Computed values

compound; space group; experimental value; theory; remark; static dielectric constant κ
fersmite (CaNb2O6); -; static permittivity = 22.8 (298 K, component 11, at 5-500 kHz); PBE+D3; -; 20.4
monazite SmPO4; -; static permittivity = 11.1 (ceramic, at microwave frequency); PBE+D3; -; 11.8
inverse perovskite LiBaF3; -; static permittivity = 11.71 (cubic); r2SCANh; -; 12.7
xenotime TbPO4; -; static permittivity = 8.5 (ceramic, microwave frequency); r2SCAN+D4; -; 8.3
YAG (Y3Al5O12); -; static permittivity = 10.6 (garnet, single crystal, microwave frequency); revPBE; -; 13.1
NbSbO4; Pna2_1, no. 33; -; DFT (PBEsol); -; 68.3
Ba3V4O13; C2/c, no. 15; static permittivity = 9.6 (polycrystal, microwave dielectric measurement); DFT (PBE); it relaxed far from the starting structure; 11.2
SmNbO4; C2/c, no. 15; static permittivity = 18.8 (ceramic, microwave frequency (GHz)); r2SCAN0; -; 18.9
CaFeSi2O6; C2/c; static permittivity = 9 (hedenbergite); PBEsol+U; on the crystal relaxed again in that, with a U of 3.5 eV on Fe; 9.8
orthorhombic CsPbBr3; -; static permittivity = 20.5 (MHz dielectric measurement); r2SCAN+rVV10; -; 16.6
inverse spinel MgFe2O4; Imma, no. 74; MgFe2O4 (Fd-3m): static permittivity = 8.53 (ceramic, at 6.6 cm wavelength, sintered 1200 C, slowly cooled); HSE06 hybrid DFT; -; 14.4
orthorhombic perovskite SmScO3; -; static permittivity = 18 (perovskite, single crystal); r2SCAN0; -; 21.4
ZnAl2O4 spinel; Fd-3m; static permittivity = 8.5 (spinel, ceramic, at microwave frequency); r2SCAN meta-GGA; -; 8.4
CdCl2-type CoCl2; R-3m; -; DFT (PBE); -; 7.2
chalcopyrite CdSiAs2; I-42d; -; DFT-LDA; -; 15.8
perovskite KZnF3; Pm-3m; static permittivity = 8.6 (single crystal, infrared reflectivity at room temperature); r2SCANh; -; 8.2
perovskite ErFeO3; -; -; revPBE; -; 53.6
wurtzite ZnO; -; static permittivity = 8.5 (wurtzite, 298 K); HSE06+D3; -; 8.1
CoNb2O6; Pbcn; static permittivity = 20.5 (ceramic, microwave frequency); DFT (PBE); -; 31.2
BeAlSiO4(OH); P21/c; static permittivity = 6.64 (a mean over directions, by parallel-plate capacitance, on a single crystal); r2SCAN+D4; -; 6.5
KTaO3; Pm-3m, no. 221; static permittivity = 239 (298 K); DFT-LDA; -; 195.0
orthorhombic YFeO3; Pnma, no. 62; -; PBE+D3; -; 50.9
BeAl2O4; Pnma, no. 62; static permittivity = 8.93 (chrysoberyl); r2SCAN+rVV10; -; 8.7
alpha-KNO3; -; static permittivity = 5 (293 K); RPBE; -; 5.7